Simulation summary

GGA-PBE run on monoclinic gallium sesquisulfide (space group Cc, monoclinic), (010) face, t_film = 9.8 Å finished: electron affinity = 4.43 eV
optB88-vdW run on Bi₃SbS₂Se₄ (space group Cm, monoclinic) finished: volume = 28.7 Å³/atom
r2SCAN+rVV10 run on TaMoSe₃Te (space group P3m1, trigonal), neutral Oᵢ, 24-atom supercell (remark: doubtful: the average over energy may be far from the value at the Fermi level itself, and can even change the other way) finished: density of states within about 0.4 eV of the Fermi level = 0.406 states/eV per atom
r²SCAN run on Ti₂Si₃C₅ (space group P3m1, trigonal), Nb_Ti (site 1 of 2), x_Nb = 25% (remark: doubtful: the moment doesn't fit the electron count, so bands are partly filled on this k-mesh) finished: net spin moment of the cell = 0.594 μB, largest spin moment on one atom = 0.125 μB
PET-OMat-S (machine-learned potential) run on B2 ruthenium aluminide (space group Pm3̄m, cubic), (110) face, t_film = 6.3 Å finished: surface energy = 2.11 J/m2
GGA-PBE run on Sr3CaHg2Sn2 (space group P-4m2) finished: bulk modulus = 32 GPa
GGA-PBE run on FeCoNi (space group I4mm, tetragonal) finished: density of states within about 0.4 eV of the Fermi level = 1.086 states/eV per atom, spin polarisation near the Fermi level = -54.07 %, largest spin moment on one atom = 2.511 μB
PET-OMat-S (machine-learned potential) run on TaNb3AsP3 (space group Cm) finished: transverse speed of sound in a polycrystal = 3.597 km/s, elastic Debye temperature = 467.6 K
GGA-PBEsol run on LiSrAl₃P₄ (space group P4̄3m, cubic) finished: electron effective mass = 0.21 m_e
LAK run on ordered Ga₀.₅Al₀.₅N (space group P3m1, trigonal), neutral Ga_Al, -2% biaxial (0001) strain, 36-atom supercell, elemental reference states (remark: doubtful: it includes the strain energy of another functional's geometry) finished: formation energy = 1.94 eV
PET-OMat-S (machine-learned potential) run on ordered ZnS₀.₂₅Se₀.₂₅Te₀.₅ (space group Pm, monoclinic) finished: volume = 25.6 Å³/atom
GGA-PBEsol run on wurtzite magnesium telluride (space group P6₃mc, hexagonal) finished: volume = 33.4 Å³/atom [experimental value: volume = 33.00 Å³/atom (diffraction)]
HSE06@PBE run on ordered In₀.₅Ga₀.₂₅Al₀.₂₅N (space group I4̄2m, tetragonal) finished: calculated widest gap near the Fermi level = 1.691 eV, calculated gap between filled and empty levels = 1.691 eV
GGA-PBEsol run on NbMoAl₁₀ (space group P312, trigonal), neutral V_Al (site 5 of 5), 36-atom supercell, referenced to the pure elements finished: formation energy = 2.39 eV
GGA-PBE run on Co2ZnSn (space group P4/mmm), (110) surface, 8.6 Å film (remark: doubtful) finished: work function = 4.52 eV
GGA-PBE run on wurtzite zinc(II) oxide (space group P6₃mc, hexagonal), (101̄0) face, t_film = 5.7 Å finished: ionization potential = 5.86 eV [experimental value: ionisation energy = 7.82 eV ((10-10) face)]
PET-OMat-S (machine-learned potential) run on FeNiB2 (space group Pmn21), (010) surface, 20.8 Å film finished: surface energy = 2.09 J/m2
GGA-PBEsol run on SrCu2Ga (space group R-3m) finished: density of states within about 0.2 eV of the Fermi level = 0.468 states/eV per atom, mean Fermi velocity = 6.444 10⁵ m/s
GGA-PBEsol run on YNbN₂S (space group P6̄m2, hexagonal) finished: bulk modulus = 159 GPa
GGA-PBE run on NaAgPdH₄ (space group I4̄m2, tetragonal) (remark: doubtful: the cell and its end members may not have kept one structure) finished: energy of mixing from Na2PdH4 and Ag2PdH4 in the I4/mmm structure = 14.84 meV/atom
HSE run on TiRuTe (space group F4̄3m, cubic) finished: calculated band gap = 1.69 eV
GGA-PBE run on WTiO4 (space group Pmmm) finished: volume = 11.1 Å³/atom
GGA-PBE run on ordered Sn₀.₅Ge₀.₅Te (space group R3m, rhombohedral), (112̄0) face, t_film = 6.4 Å finished: electron affinity = 3.95 eV
GGA-PBEsol run on tetragonal BaNi₂As₂, P_As, x_P = 10% finished: density of states within about 0.4 eV of the Fermi level = 0.696 states/eV per atom